Computed values

Calculations on orthorhombic CsCu₂Br₃ in Cmcm, No. 63 (under biaxial strain of -3.6% in the (001) plane) with revPBE yield a mean atomic volume of 34.4 Å^3/atom. Experimentally, unstrained CsCu2Br3 (Cmcm) has a volume of 29.52 Å³/atom (diffraction).

Calculations on rhombohedral PbFe₂TiO₆ in R3, No. 146 with MACE-MPA-0 (machine-learned potential) yield a mean atomic volume of 12.1 Å^3/atom.

Calculations on Sn8STe7 in Pmmm (-3% biaxial strain in the (100) plane) with PET-OMAD-S (machine-learned potential) yield a mean atomic volume of 29.0 Å^3/atom.

Calculations on fluorite CdF2 in Fm-3m with AM05 yield a mean atomic volume of 13.2 Å^3/atom. Measurements on it find a volume of 13.03 Å³/atom (diffraction).

With revPBE, we obtain for Ga2Al2SnO8 in C2/m (+1% uniaxial strain along [001]) a mean atomic volume of 11.7 Å^3/atom.

With PBEsol, we obtain for hexagonal TaNbC₂ in P6̄, No. 174 a mean atomic volume of 11.9 Å^3/atom.

Calculations on rhombohedral ScInN₂ in R3̄m, No. 166 (pressurized to 6 GPa) with r2SCAN yield a mean atomic volume of 11.7 Å^3/atom.

Calculations on SnS2 in I-42d with PBE yield a mean atomic volume of 30.8 Å^3/atom.

Calculations on tetragonal TeI₂ in P4₂/mnm, No. 136 (pressurized to 2 GPa) with r2SCAN+D3(BJ) yield a mean atomic volume of 42.3 Å^3/atom.

With PBE, we obtain for rhombohedral Y₂Sc₄AlN₇ in R3m, No. 160 a mean atomic volume of 12.0 Å^3/atom.

With LDA, we obtain for trigonal CuGeSb₂S₅ in P3m1, No. 156 a mean atomic volume of 19.4 Å^3/atom.

Calculations on monoclinic ZrTi₃Ge₄Si₄ in C2, No. 5 with PET-MAD-S 1.6 (machine-learned potential) yield a mean atomic volume of 15.6 Å^3/atom.